| crystal | symmetry | system | method | result | expt. |
|---|---|---|---|---|---|
| Ga₄NP₃ | #156 | +2% [11̄00] uniaxial strain | DFT-r2SCAN | reflectance (589 nm) 27.75 %; real part of the complex refractive index at 589 nm 3.215; k (589 nm) 0.186; real part of the complex refractive index at 193 nm 1.890; k (193 nm) 2.789 | - |
| tetragonal calcium titanate perovskite | - | +2.4% strain along [100], no Poisson relaxation | evGW@r2SCAN | theoretical band gap E_g 4.82 eV | unstrained CaTiO3 (Pnma): band gap = 3.4 eV (single crystal) |